Q: What does r2SCAN give for a (110)-oriented AlZn surface (space group P4/mmm, tetragonal) (9.9 Å film)?
A: The surface energy is 1.04 J/m2.

Task: estimate the HSE06 result for a (010)-oriented Al2AsGa2Sb3 surface (space group Cm, monoclinic) (10.7 Å film).
Answer: calculated smallest direct gap 1.415 eV

Task: estimate the LDA result for La3NSeTe (space group P21/m, monoclinic) (remark: doubtful: it includes the strain energy of another functional's geometry).
Answer: formation energy -1.67 eV/atom

Task: estimate the r2SCAN result for InNb (space group I4/mmm, tetragonal) (remark: doubtful: the cell's symmetry or starting geometry may have kept it from a lower structure).
Answer: density of states within about 0.4 eV of the Fermi level 0.596 states/eV per atom

Q: What does HSE06 give for a slab cut parallel to the (11-20) plane of BiISr2 (about 10 Å thick (on the ordered crystal's own axes), with As for the outermost Bi)?
A: The calculated smallest direct gap is 1.553 eV.

Task: estimate the r2SCAN+D3(BJ) result for a (010)-oriented N2OTaY surface (space group Pmc21, orthorhombic) (18.4 Å film) (remark: doubtful: it includes the strain energy of another functional's geometry).
Answer: surface energy 1.22 J/m2

Q: What does HSE06 give for OSrY (space group C2/m, monoclinic)?
A: The calculated band gap is 0.00 eV.

Task: estimate the optB86b-vdW result for the (100) surface of SrRu2SiP (space group I4mm) (6.2 Å film) (remark: doubtful: it includes the strain energy of another functional's geometry).
Answer: surface energy 1.96 J/m2

Task: estimate the MS-PBEl result for neutral Va(P) (site 4 of 4) in GaInP2 (space group P-4m2, tetragonal) (32-atom cell, from the pure elements) (remark: doubtful: it includes the strain energy of another functional's geometry).
Answer: formation energy 3.07 eV

Task: estimate the optB88-vdW result for In(Sn) in Rh2SnY (space group I4/mmm, tetragonal) (1 in 8).
Answer: density of states within about 0.4 eV of the Fermi level 0.459 states/eV per atom

Task: estimate the PET-OMat-S (machine-learned potential) result for Ag substituting for Nb (site 2 of 2) in NbPt3 (space group P21/m) (1 in 8).
Answer: substitution energy 2.48 eV

Q: What does r2SCAN give for a (100)-oriented CaCl6CsMn surface (space group C2, monoclinic) (6.9 Å film)?
A: The electron affinity is 6.00 eV.

Task: estimate the r2SCAN result for the (110) surface of La3AuS6 (space group P-1) (10.7 Å film) (remark: doubtful: the cells may differ in a second way, such as a distortion that only some of them made, so their differences needn't come from the stated change).
Answer: ionization energy 5.51 eV

Task: estimate the PET-OMAD-S (machine-learned potential) result for Ge substituting for C in Ag2CO3 (space group P21/m) (1 in 6).
Answer: substitution energy 0.25 eV

Task: estimate the PBEsol result for Cd substituting for Ga (site 2 of 2) in In3Ga2AsSb4 (space group C2) (1 in 6).
Answer: substitution energy 0.53 eV

Q: What does LDA give for a neutral Hg vacancy in CdHg2S3 (space group Cm) (30-atom cell, from the pure elements) (remark: doubtful: it includes the strain energy of another functional's geometry)?
A: The formation energy is 2.76 eV.

Q: What does r2SCAN give for Al substituting for Pt (7-fold site) in Nb4Pt5Sn5 (space group P1) (1 in 10)?
A: The lattice constant a is 6.284 Å, the lattice constant b is 7.637 Å, the lattice constant c is 7.565 Å, the mean distance from the doped site to its 7 nearest neighbours is 2.726 Å and the change in volume per atom is 0.750 %.

Q: What does r2SCAN give for a (110)-oriented GaMgNbOs surface (space group F-43m, cubic) (19.9 Å film)?
A: The mean distance to the nearest neighbour is 2.663 Å, the distance between the film's outermost nuclei is 19.34 Å and the shortest distance between two atoms is 2.538 Å.

Q: What does HSE06 give for a (010)-oriented LaNiS3Sc surface (space group P21/m, monoclinic) (3.7 Å film)?
A: The ionization energy is 4.57 eV.

Q: What does r2SCAN give for neutral Va(Fe) (site 1 of 2) in Fe3LaO9Sr2 (space group P-3m1, trigonal) (45-atom cell, from the pure elements)?
A: The formation energy is 4.39 eV.

Task: estimate the r2SCAN+rVV10 result for a (11-20)-oriented F6Mn2Sn surface (space group P-31m, trigonal) (8.3 Å film).
Answer: largest spin moment on one atom 4.391 μB

Task: estimate the CAM-B3LYP result for Zn(In) in GaIn3Mg2O8 (space group R-3m, rhombohedral) (1 in 12).
Answer: calculated gap between filled and empty levels 3.545 eV, net spin moment of the cell 1 μB and largest spin moment on one atom 0.210 μB

Q: What does rVV10 give for Cd(In) (site 2 of 3) in GaIn3Se4 (space group R3m, rhombohedral) (1 in 12)?
A: The calculated gap between filled and empty levels is 0.000 eV.

Q: What does PBEsol give for neutral Ge(i) in Ge2Si (space group C2221, orthorhombic) (24-atom cell)?
A: The calculated gap between filled and empty levels is 0.000 eV.

Q: What does r2SCAN+SOC give for S(N) in CNSe2Y4 (space group P2/m, monoclinic) (1 in 4)?
A: The density of states within about 0.4 eV of the Fermi level is 0.269 states/eV per atom.

Q: What does r2SCAN give for a slab cut parallel to the (11-20) plane of Ga4N3P (about 8 Å thick (on the ordered crystal's own axes))?
A: The calculated band gap is 0.74 eV.

Task: estimate the PBEsol result for neutral Va(Si) in CuLa2Si (space group R3m, rhombohedral) (32-atom cell).
Answer: density of states within about 0.4 eV of the Fermi level 0.772 states/eV per atom

In the lab, LaBr3 (P63/m) shows an optical gap of 5.4 eV (10 K, synchrotron luminescence excitation spectra).
Task: estimate the evGW@r2SCAN result for hexagonal LaBr3 (space group P63/m).
Answer: calculated widest gap near the Fermi level 6.761 eV and calculated gap between filled and empty levels 6.761 eV

Task: estimate the MS1 result for Se(S) in AsCuIn2S2 (space group I-4m2, tetragonal) (1 in 10) (remark: doubtful: it includes the strain energy of another functional's geometry).
Answer: substitution energy 0.05 eV

Task: estimate the HSE06 result for a (001)-oriented HfSiTa surface (space group I4/mmm, tetragonal) (7.2 Å film).
Answer: calculated band gap 0.00 eV

Q: What does HISS give for a (101)-oriented Rh4Sc4Y5 surface (space group I4/m, tetragonal) (11.8 Å film)?
A: The calculated band gap is 0.00 eV.

Task: estimate the r2SCAN result for a (11-20)-oriented CHfNTa surface (space group R-3m, rhombohedral) (4.8 Å film).
Answer: work function 3.73 eV